Ca2HgI4 (R-3m) by r2SCAN+rVV10 -> calculated VBM–CBM gap 3.47 eV
BiSSbTe2 (Cm), -2% [010] uniaxial strain by RS-DDH -> calculated VBM–CBM gap 0.68 eV
ordered Sc3Au2Al0.5In0.5 (I4/mmm) by HISS -> calculated VBM–CBM gap 0.00 eV
As4Pt4Zr3 (I-42m), lattice parameters set to Zr3Pt4Sb4 values by HSE06 hybrid DFT -> calculated VBM–CBM gap 0.74 eV
ordered Ba2SnSe0.5S3.5 (P1) by DFT-LDA (remark: doubtful: the cells may differ in a second way, such as a distortion that only some of them made, so their differences needn't come from the stated change) -> calculated VBM–CBM gap 1.92 eV
BiLuScTe (P1) by HSE06 hybrid DFT -> calculated VBM–CBM gap 0.00 eV
stannic sulfide (SnS2) (Fd-3m), +5.4% shear, axes [001] and [110] by DFT-LDA -> calculated VBM–CBM gap 0.85 eV; vs experiment: SnS2 (P-3m1): band gap = 2.1 eV (n-type)
Li2N2Si (I4/mmm) by B3PW91 -> calculated VBM–CBM gap 2.20 eV
Gd3AlC (Pm-3m), -1.2% biaxial strain in the (001) plane by optB88-vdW+U+SOC -> calculated VBM–CBM gap 0.00 eV
AsTi2 (I4/mmm) by DFT-LDA -> calculated VBM–CBM gap 0.00 eV
Ag2Cu2YZn2 (Imm2) by r2SCAN+rVV10 -> calculated VBM–CBM gap 0.00 eV
ordered Ga0.5Al0.5P0.5Sb0.5 (Pmm2), +2% (010) biaxial strain by SCAN0 -> calculated VBM–CBM gap 1.37 eV
Lu3CuO6 (P-1) by TASK -> calculated VBM–CBM gap 0.81 eV
AlB2-type vanadium diboride (P6/mmm), +1.5% [0001] uniaxial strain by HSE06 hybrid DFT -> calculated VBM–CBM gap 0.00 eV; vs experiment: unstrained VB2 (P6/mmm): band gap = 0 eV (a metal, no gap)
SiTiW (P4/nmm) by HISS -> calculated VBM–CBM gap 0.00 eV
AgO2Sc (P6_3/mmc) by WC -> calculated VBM–CBM gap 2.13 eV; vs experiment: AgO2Sc (R-3m): optical gap = 3.8 eV (powder, diffuse reflectance)